DFT results

At the PBEsol level, V₃Cr₃Sb₂ (vanadium chromium antimonide) in No. 155 (in the unit cell of V₃Mo₃Sb₂) shows a calculated energy gap of 0.00 eV.
At the HSE06 level, TiSi2-type RuAl₂ (+3.6% strain along [010], no Poisson relaxation) shows a calculated energy gap of 0.57 eV. Experiment gives unstrained RuAl2 (Fddd) a band gap of 0.3 eV (polycrystal, 95% dense, Arrhenius fit of resistivity above 500 K).
At the r²SCAN level, Ni₈Al intermetallic in No. 139 shows a calculated energy gap of 0.00 eV.
According to HISS, Co₄Pt₅Cu intermetallic in No. 123 (+2% isotropic strain within the (001) plane) has a calculated energy gap of 0.00 eV.
At the SOGGA11 level, MgScIn₆ intermetallic in No. 123 shows a calculated energy gap of 0.00 eV.
According to GW (G₀W₀@r2SCAN), Y₂InGaAl₃P₇ in No. 8 has a calculated energy gap of 2.06 eV.
According to r2SCAN+D3(BJ)+SOC, β-O in R-3m (+2% biaxial strain in the (0001) plane) has a calculated energy gap of 2.53 eV.
At the HSE06 level, Mn₂Fe₃GaS₈ (manganese iron gallium sulfide) in No. 166 (remark: doubtful) shows a calculated energy gap of 1.07 eV.
According to r2SCAN-L, Hf₂ZrCo intermetallic in No. 36 (-2.4% [100] uniaxial strain) has a calculated energy gap of 0.00 eV.
At the HSE06@PBE level, BaPbHf₂O₆ (barium lead hafnium oxide) in No. 25 shows a calculated energy gap of 4.97 eV.
According to PBE0, YCoZn₄ intermetallic in No. 216 has a calculated energy gap of 0.56 eV.
According to HSE06, Cu₂CdSiS₄ in No. 31 (+0.75% isotropic strain within the (010) plane) has a calculated energy gap of 2.31 eV. When unstrained Cu2CdSiS4 (orthorhombic, Pmn21) is measured, the band gap is 2.45 eV.
At the PBEsol level, La₄PdAg₃ intermetallic in No. 25 (-1.5% isotropic strain within the (001) plane) shows a calculated energy gap of 0.00 eV.
According to HSE06, Ru₅Co₂Ni₅ intermetallic in No. 12 (in the unit cell of Fe₅Co₂Ni₅) has a calculated energy gap of 0.00 eV.
At the r2SCAN50 level, Cs₂Rb₂TeSe in No. 15 (Imm2 ordering) shows a calculated energy gap of 4.80 eV.
According to vdW-DF-cx, Ti6Al2O in P-3m1 (at 9 GPa) has a calculated energy gap of 0.00 eV.